GGA-PBEsol gives P$_{\mathrm{Se}}$ in a sheet of SnSe$_{2}$ (site fraction 1/24) a substitution energy of 1.9 eV. GGA-PBEsol gives Re substituting for Ta in D022 TaAl3 (I4/mmm) (1 in 9) a density of states within about 0.4 eV of the Fermi level of 0.257 states/eV per atom. DSH predicts that Ce substituting for Y (site 1 of 2) in cubic Y2O3 (Ia-3) (1 in 16) (remark: doubtful) has a calculated widest gap near the Fermi level of 5.181 eV. In experiments on undoped Y2O3 (Ia-3), the optical gap is 5.61 eV (polycrystal, Tauc analysis of the UV absorption edge). PBEsol+DMFT predicts that P substituting for C (site 3 of 3) in Ti3VAl2C2 (P-3m1) (25% P) has a largest lasting moment of a d shell in the paramagnet of 0.218 μB and a largest instantaneous moment of a d shell of 1.816 μB. GGA-PBEsol gives Sb$_{2}$InSe$_{4}$Cl (P$\bar{1}$) an electron effective mass of 0.22 electron masses. r²SCAN predicts that a (100) slab of Pt$_{5}$Sn (C2/m) (4.2 Å slab) has a work function of 5.1 eV. GGA-PBEsol predicts that the (100) surface of GaAl4PAs4 (Imm2) (8.0 Å film) has an electron affinity of 4.3 eV. optPBE-vdW predicts that a (100) slab of FePdNi$_{4}$ (C2/m) (15.1 Å slab) (remark: doubtful: it includes the strain energy of another functional's geometry) has a surface energy of 2.3 J/m². HSE gives a (11$\bar{2}$0) slab of BaLaTe$_{2}$ (R$\bar{3}$m) (11.6 Å slab) (remark: doubtful) a density of states within about 0.2 eV of the Fermi level of 0.445 states/eV per atom. optB88-vdW gives a neutral Al-on-Ni antisite in NiCu2Al4 (I4/mmm) (28-atom cell) a density of states within about 0.4 eV of the Fermi level of 0.268 states/eV per atom. DFT-LDA gives a (10$\bar{1}$1) slab of BaGa$_{2}$Ge$_{2}$ (P$\bar{3}$m1) (13.4 Å slab) a density of states within about 0.2 eV of the Fermi level of 0.132 states/eV per atom. r²SCAN predicts that a (010) slab of Ag$_{3}$O$_{4}$ (P2$_{1}$/c) (9.2 Å slab) has a work function of 6.2 eV. GGA-PBEsol predicts that YAu$_{8}$Al$_{4}$ (P$\bar{1}$) has a density of states within about 0.4 eV of the Fermi level of 0.341 states/eV per atom. vdW-DF-C09 predicts that Nb$_{\mathrm{Ti}}$ in AlB2-type TiB$_{2}$ (4.17% Nb-doped) has a density of states within about 0.4 eV of the Fermi level of 0.159 states/eV per atom. GGA-PBEsol gives a (100) film of Ti2NbC (about 10 Å thick (on the ordered crystal's own axes)) a density of states within about 0.2 eV of the Fermi level of 1.049 states/eV per atom. PBEsol+DMFT predicts that MgCuHfO$_{4}$ (Imma) has a largest lasting moment of a d shell in the paramagnet of 0.957 μB and a largest instantaneous moment of a d shell of 0.985 μB. HSE predicts that Rh$_{2}$CuAgAl$_{8}$ (P$\bar{1}$) (remark: doubtful) has a density of states within about 0.4 eV of the Fermi level of 0.209 states/eV per atom. SevenNet-0 (machine-learned potential) gives Ge$_{\mathrm{Te}}^{×}$ in a sheet of GeTe (Ge-rich case, periodic cell with 36 atoms) a formation energy of 0.6 eV. r2SCAN+rVV10 predicts that Fe$_{3}$Co$_{4}$NiB$_{4}$ (Cm) has a density of states within about 0.4 eV of the Fermi level of 0.539 states/eV per atom, a spin polarisation near the Fermi level of -54.91 % and a largest spin moment on one atom of 2.665 μB. HSE gives Pb$_{\mathrm{Ga}}$ in Sr$_{3}$Ga$_{3}$Si$_{2}$SbO$_{14}$ (P321) (site fraction 1/6) a substitution energy of 4.5 eV. HSE gives Pb substituting for Al (site 1 of 2) in InAl2As3 (Cc) (1 in 12) a calculated widest gap near the Fermi level of 1.068 eV and a calculated gap between filled and empty levels of 0.000 eV. GGA-PBEsol predicts that Pd$_{2}$AsTe (P2$_{1}$/c) has a density of states within about 0.4 eV of the Fermi level of 0.474 states/eV per atom, a shear modulus (Hill average) of 28.14 GPa, a Young's modulus (Hill average) of 77.34 GPa, a Poisson's ratio (Hill average) of 0.374, a longitudinal speed of sound in a polycrystal of 3.925 km/s and a transverse speed of sound in a polycrystal of 1.760 km/s. r2SCAN+D3(BJ)-ATM gives Ar$_{\mathrm{i}}^{×}$ in In$_{3}$Se$_{2}$ (R$\bar{3}$m) (calculated in a cell of 35 atoms) a density of states within about 0.4 eV of the Fermi level of 0.224 states/eV per atom. SevenNet-l3i5 (machine-learned potential) gives MgTiO$_{3}$ (P$\bar{1}$) a volume of 15 Å³ per atom. When MgTiO3 (R-3) is measured, the volume is 10.26 Å³/atom (diffraction). GGA-PBEsol predicts that Al5In2GaSb4As4 (P1) has a volume of 28 Å³ per atom. GGA-PBEsol gives a (11$\bar{2}$0) slab of ZrCuGa (P$\bar{6}$m2) (4.1 Å slab) a surface energy of 1.9 J/m². GGA-PBEsol gives Ni$_{\mathrm{Al}}$ in Pt$_{3}$Al (I4/mcm) (site fraction 1/8) a lattice constant a of 5.474 Å, a lattice constant c of 7.731 Å, a mean distance from the doped site to its 12 nearest neighbours of 2.729 Å and a change in volume per atom of -0.548 %. HSE predicts that Cs$_{2}$Tl$_{3}$I$_{2}$Br$_{3}$ (C2/m) has a density of 4.899 g/cm³, a mean distance to the nearest neighbour of 3.415 Å, a lattice constant a of 18.08 Å, a lattice constant b of 4.957 Å, a lattice constant c of 12.82 Å and a β of the conventional cell of 125.9 °. HSE gives a free-standing 2D crystal of ordered GeS$_{0.5}$Te$_{0.5}$ (remark: doubtful) an ionization energy of 4.4 eV. GGA-PBEsol gives O$_{\mathrm{N}}$ (next to 3 Nb and 3 Ta) in Ta$_{2}$Nb$_{3}$CN$_{4}$ (P$\bar{6}$m2) (site fraction 1/16) a substitution energy of -1.5 eV. GGA-PBEsol predicts that the (0001) surface of MgMn2F6 (R-3) (5.1 Å film) has an electron affinity of 3.4 eV. SG4 predicts that a (11$\bar{2}$0) slab of NiBiTe (P3m1) (4.0 Å slab) (remark: doubtful: it includes the strain energy of another functional's geometry) has a surface energy of 0.6 J/m².